Calculated properties

[rev-vdW-DF2] ordered SnS0.25Se0.75 (Pm): volume per atom = 26.7 A^3/atom
[DFT-PBE] Bi (P4/nmm), at 1.5 GPa (remark: without LO-TO splitting): highest Γ-point phonon frequency = 62 cm-1 [experiment: Bi (rhombohedral, R-3m) at ambient pressure: highest zone-centre phonon = 100 cm⁻¹ (inelastic neutron scattering)]
[PET-OMAD-S (machine-learned potential)] β′-AgZn (Pm-3m): volume per atom = 15.1 A^3/atom [experiment: volume = 15.72 Å³/atom (diffraction)]
[DFT-PBE] Lu2CaS4 (Fd-3m): calculated density = 4.737 g cm⁻³, mean nearest-neighbour distance = 2.696 Å, unit-cell edge length a = 11.33 Å, ⟨dNN⟩ (Ca site, 4-fold coordination) = 2.695 Å [experiment: Lu2CaS4 (orthorhombic, Pnma): density = 5.41 g/cm³]
[DFT-PBEsol] ordered W0.5Mo0.5S2, ultrathin sheet, uniaxially strained by +2% along a shortest lattice vector: CBM depth below vacuum = 4.12 eV
[SevenNet-l3i5+D3(BJ) (machine-learned potential)] ordered In0.5Ga0.5Sb (P3m1): heat of formation = -0.05 eV atom⁻¹
[DFT-PBEsol] B6N5P (Cm): bulk elastic modulus = 316 GPa
[DFT-PBEsol] cobalt hafnium silicide (Co2HfSi2) (I4/mmm), uniaxially strained by +2.4% along [001]: lowest optical phonon frequency at Γ (imaginary shown as negative) = 138.3 cm-1
[PBE+D3(BJ)] magnesium zinc oxide (MgZn2O3) (C2/m), C2/m site ordering, fraction of unlike pairs = 50% (remark: doubtful: it includes the strain energy of another functional's geometry): heat of formation = -1.85 eV atom⁻¹
[DFT (r2SCAN)] titanium platinum palladium silicide (Ti2PtPdSi4) (Pm), uniaxially strained by -1% along [010]: first-shell Ti bond distance (max.) = 2.898 Å, average lateral strain = 0.457 %
[DFT-PBEsol] B4N3P (Cm): directionally averaged hole effective mass (harmonic mean) = 0.340 m_e, arithmetic mean of the Voigt and Reuss shear moduli = 255.7 GPa, E_VRH = 590.0 GPa, Poisson's ratio (Hill) = 0.154, empirically predicted hardness HV = 38.60 GPa
[LAK] ferrite (Fe): bulk elastic modulus = 156 GPa [experiment: bulk modulus = 168.1 GPa (300 K, Vinet fit to the X-ray compression data of Dewaele et al.)]